Within r2SCAN meta-GGA, Li6MnO4 [P6_3mc] is found to have a largest local spin magnetic moment μ_spin of 3.623 μB. Within r2SCAN+rVV10, AgW6 [Fmmm] (under biaxial strain of -1.6% in the (100) plane) is found to have an electronic density of states near the Fermi level (within about 0.2 eV) of 0.461 states/eV per atom. CoSe2 [Pa-3] (on the lattice of CoTe2) was studied in PW91, where its theoretical band gap equals 0.00 eV. As measured, unstrained CoSe2 (Pa-3) has a band gap of 0 eV (a metal, no gap). LaYAl2O6 [P4/mmm] (+1.6% uniaxial strain along [001], other dimensions held) was studied in SevenNet-l3i5 (machine-learned potential), where its strain energy per atom equals 2.635 meV atom⁻¹ and its tension-positive uniaxial stress equals 4.869 GPa. Within PBE+rVV10L, zinc-blende Si0.5Ge0.5 [F-43m] (under biaxial strain of +2.4% in the (110) plane) (remark: without LO-TO splitting) is found to have a highest optical phonon frequency at Γ of 392 cm^-1. Measurements on Si0.5Ge0.5 (diamond-type random alloy, Fd-3m) find a highest zone-centre phonon of 490 cm⁻¹ (film, 300 K, Raman scattering). Within PET-OMAD-S (machine-learned potential), CdO3Zn2 [P6_3mc] (+1.6% axial strain in the [0001] direction) is found to have a strain energy per atom of 1.395 meV atom⁻¹ and a tension-positive uniaxial stress of 2.202 GPa. Within LDA+U, Mg2O8Pd3 [P6_3mc] (remark: doubtful) is found to have a mh* (harmonic average over directions) of 3.958 m0. Within revPBE, ordered CuTe0.5Se0.5 [P-6m2] (under biaxial strain of -2% in the (0001) plane) (remark: without LO-TO splitting) is found to have a highest optical phonon frequency at Γ of 157 cm^-1. Au2Cu2In3Sn [Pmm2] (under biaxial strain of -1% in the (010) plane) was studied in r2SCAN meta-GGA, where its V/N equals 19.5 A^3/atom. rutile-type silica was studied in LDA+U, where its V/N equals 7.7 A^3/atom. When it is measured, the volume is 7.77 Å³/atom (diffraction). InSbNi2O6 [R3] (-2% biaxial strain in the (0001) plane) was studied in PW91+U, where its largest local spin magnetic moment μ_spin equals 1.710 μB. In experiments on InSbNi2O6 (R3), the ordered moment is 1.89 μB (for Ni, at 1.7 K, by neutron diffraction, on a powder). Within bond-order (force field), ordered CdSe0.5Te0.5 [P3m1] (under biaxial strain of +1.5% in the (0001) plane) (remark: without LO-TO splitting) is found to have a highest optical phonon frequency at Γ of 211 cm^-1. Nb4AsP3 [C2] (+1% uniaxial strain along [010]) was studied in DFT (PBEsol), where its longest Nb bond length in the first coordination shell equals 2.577 Å and its average transverse strain equals -0.258 %. ordered MoS1.5Se0.5 [P2_1/m] (under biaxial strain of +2.4% in the (001) plane) was studied in r2SCAN+D3(BJ), where its longest Se bond length in the first coordination shell equals 2.540 Å and its strain component in the direction normal to (001) equals -0.939 %. ordered Al0.5In0.5N [P4/mmm] (under 3 GPa) was studied in SevenNet-l3i5 (machine-learned potential), where its V/N equals 11.0 A^3/atom. Bi2O8OsTa [I-4] was studied in SevenNet-0 (machine-learned potential), where its V/N equals 13.8 A^3/atom.